InB7P6As2 (P3m1) was studied in GFN1-xTB (tight binding), where its density of states within about 0.4 eV of the Fermi energy equals 0.118 states/eV per atom.
Within DFT-PBEsol, the potassium silver oxide KAgO2 (C2/c) is found to have a structural energy difference relative to the Pmmm form of -1.00 meV/atom.
Hf3CoO (Cmcm) was studied in DFT-r2SCAN, where its ΔE_f equals -1.32 eV per atom.
Within PBEsol+SOC, manganese fluorotitanate (MnTiF6) (Fm-3m) ((111) in-plane biaxial strain of -0.5%) is found to have a largest local magnetic moment (spin contribution) of 4.515 Bohr magnetons and a maximum absolute local orbital moment of 0.001 Bohr magnetons.
intermetallic RhGa2 (P4/mmm) was studied in DFT-HSE06, where its density of states within about 0.2 eV of the Fermi energy equals 0.331 states/eV per atom and its average Fermi velocity equals 9.490 10⁵ m/s.
Within LAK, HfPtSSe3 (Pm) (remark: doubtful) is found to have an electron effective mass of 0.36 m₀.
C9H5N (P-1) ((001) in-plane biaxial strain of -0.75%) was studied in r2SCANh, where its theoretical band gap equals 3.61 eV.
C12H16CdN2S8 (C2/m) ((010) in-plane biaxial strain of +1.6%) was studied in r2SCAN+D3(BJ), where its longest N bond length in the first coordination shell equals 1.341 Å and its perpendicular strain ε_⊥ along the (010) normal equals -1.874 %.
ScTlSe2O8 (P-3m1) was studied in DFT-HSE06, where its theoretical lowest direct band-gap energy E_dir equals 5.424 eV and its median optical excitation energy equals 10.28 eV.
plumbous oxide (PbO) (Pm-3m) was studied in DFT-r2SCAN, where its mean atomic volume equals 16.1 Å³ per atom. Experiment gives PbO (P4/nmm) a volume of 19.63 Å³/atom (78 K, diffraction).
ordered NbPtS3Te0.5Se0.5 (Cm) was studied in DFT-PBEsol, where its a-axis lattice constant equals 11.34 Å, its b equals 7.005 Å, its cell parameter along the c axis equals 8.069 Å, its theoretical density equals 6.876 g cm⁻³, its mean distance to the closest neighbouring atom equals 2.419 Å and its conventional unit cell angle β equals 132.7 deg.
beta′-MoO3 (P21/c) (at 3 GPa) was studied in DFT-r2SCAN, where its longest Mo bond length in the first coordination shell equals 2.187 Å and its relative volume change equals -7.361 %.
Within DFT-r2SCAN, Tl2GeSe3 (P-1) ((001) in-plane biaxial strain of -0.75%) is found to have an electron effective mass of 0.42 m₀.
C7H8S (P21) (under 2 GPa pressure) was studied in rVV10 (remark: doubtful: the cell isn't fully relaxed), where its mean atomic volume equals 9.1 Å³ per atom.
intermetallic CoNiCu3 (Cm) was studied in DFT (LDA), where its theoretical band gap equals 0.00 eV.
Within DFT (LDA), Sr2IrH5 (I4mm) is found to have a θ_D^el of 322.3 K.
Co5Si (P-3m1) was studied in DFT (LDA), where its density of states within about 0.2 eV of the Fermi energy equals 1.601 states/eV per atom, its spin polarization ratio near the Fermi energy equals -68.70 % and its largest local magnetic moment (spin contribution) equals 1.575 Bohr magnetons.
CoIrNi2Cu2 (C2/m) (on the lattice of CoIrPt2Cu2) was studied in DFT (LDA), where its density of states within about 0.2 eV of the Fermi energy equals 1.300 states/eV per atom, its spin polarization ratio near the Fermi energy equals -51.58 % and its largest local magnetic moment (spin contribution) equals 1.806 Bohr magnetons.
Within rev-vdW-DF2, 1T-vanadium(IV) sulfide (under 4.5 GPa pressure) is found to have a density of states within about 0.2 eV of the Fermi energy of 0.686 states/eV per atom and an average Fermi velocity of 3.423 10⁵ m/s.
ordered Mg0.25Cd0.25Zn0.5S (I-42m) was studied in PET-OMAD-S (machine-learned potential), where its Voigt–Reuss–Hill shear modulus equals 23.66 GPa, its E_Hill equals 63.43 GPa, its stiffness matrix element C11 equals 83.24 GPa, its stiffness matrix element C12 equals 56.34 GPa, its stiffness matrix element C13 equals 56.85 GPa and its stiffness matrix element C33 equals 89.23 GPa.
Within DFT-PBEsol, the indium gallium aluminum nitride InGa3Al2N6 (C222) is found to have a low-frequency dielectric constant of 10.3.
SbBPAs (R3m) was studied in DFT-HSE06 (remark: doubtful: it includes the strain energy of another functional's geometry), where its ΔE_f equals 0.01 eV per atom.
ordered Sr0.5Ca0.5Pt3Al2 (P6/mmm) was studied in PET-MAD-S 1.6 (machine-learned potential), where its ΔE_f equals -1.11 eV per atom.
Within PET-OMat-S (machine-learned potential), ordered SrRhGe0.5Si0.5 (P4mm) ((001) in-plane biaxial strain of -3%) is found to have an energy difference ΔE with respect to the unstrained lattice of 16.68 meV/atom and a mean in-plane stress (negative in compression) of -3.508 GPa.
Within rVV10, C20H8S2 (P21/c) (at 1.5 GPa) (remark: doubtful) is found to have a harmonic average of the effective mass of holes over crystal directions of 3.808 m₀.
Within OFR2, permingeatite (Cu3SbSe4) (uniaxial strain ∥ [001]: +2%) is found to have a mean atomic volume of 22.3 Å³ per atom. When unstrained Cu3SbSe4 (I-42m) is measured, the volume is 22.59 Å³/atom (diffraction).
NaAg3C4N4S4 (P1) was studied in DFT-r2SCAN (remark: doubtful), where its harmonic average of the effective mass of holes over crystal directions equals 2.003 m₀.
SrGeF (R-3m) was studied in DFT (LDA), where its mean atomic volume equals 19.7 Å³ per atom.
the calcium iron carbide CaFeC (P4/nmm) was studied in DFT-r2SCAN, where its a-axis lattice constant equals 3.451 Å, its cell parameter along the c axis equals 8.089 Å, its theoretical density equals 3.722 g cm⁻³ and its mean distance to the closest neighbouring atom equals 2.238 Å.
the tantalum niobium vanadium oxide TaNb2VO10 (Cm) (under 8 GPa pressure) was studied in DFT-r2SCAN (remark: doubtful), where its electron effective mass equals 0.87 m₀.
Within MS-B86bl, intermetallic PtAu (R-3m) is found to have a density of states within about 0.2 eV of the Fermi energy of 0.610 states/eV per atom and an average Fermi velocity of 6.418 10⁵ m/s.
Within PET-MAD-S 1.6 (machine-learned potential), intermetallic Ta4Ru5Ag (C2/m) is found to have a mean atomic volume of 15.7 Å³ per atom.